Calculated properties

When the (015) facet of HfTaB2 (space group Amm2) is calculated with r²SCAN, the surface energy γ is 3.15 J/m2. When orthorhombic magnesium germanium nitride (space group Pna2_1) is calculated with derived from AMSET without the carriers' screening of phonons (r2SCAN's bands fitted to HSE06's, with spin-orbit coupling), and from the phonons' Boltzmann equation (r2SCAN), the maximum figure of merit zT under electron doping at room temperature based on the computed lattice thermal conductivity is 0.002. When Ca3Ru2O9 (space group P-1) is calculated with r2SCAN with independent particles and HSE06's gap, at long wavelengths, the independent-particle birefringence Δn in the long-wavelength limit is 0.211 and the n(0) (IPA) is 2.37. We ran phonons at Γ and the response to a field (r2SCAN+rVV10) on Ga2GeTe (space group I-42d) and found that its static dielectric constant used in AMSET is 16.1 and its effective polar optical phonon energy ħω_po is 23 meV. When MgSe (Fm-3m) is measured, the formation enthalpy is -272.3 kJ/mol (rocksalt, 298 K). We ran HSE06 on B1 magnesium selenide and found that its enthalpy of formation is -1.40 eV/atom. We ran r²SCAN on LiGdTe2 (space group R-3m) and found that its mass density is 5.90 g/cm^3, its energy relative to the most stable decomposition products is -27 meV/atom and its cohesive energy is 4.05 eV/atom. We ran r²SCAN on orthorhombic lanthanum scandate and found that its lattice thermal conductivity along the most conductive direction at room temperature (BTE, r2SCAN) is 5.50 W/(m·K). Measurements on TiPtSn (F-43m) find a volume of 19.48 Å³/atom (diffraction). We ran HSE06 on half-Heusler TiPtSn and found that its average volume per atom is 19.5 Å^3/atom. When the (21-31) surface of RaGe4O9 (space group P321) is calculated with r²SCAN (remark: perhaps lowered by a distortion), the surface energy γ is 1.18 J/m2. We ran HSE06 with spin-orbit coupling on InAsSe (space group Pnma) and found that its n-side electron DOS mass is 0.40 m0 and its calculated excess of the smallest direct bandgap over the fundamental bandgap is 0.02 eV. We ran a fit to the RPA's screening (on r2SCAN's bands) on Cu2GaAlTe4 (space group I-4) and found that its screening wave vector is 1.18 Å⁻¹. We ran r²SCAN on PbZrO4 (space group I4_1/a) and found that its modulus of rigidity is 42 GPa and its Young's modulus E is 116 GPa.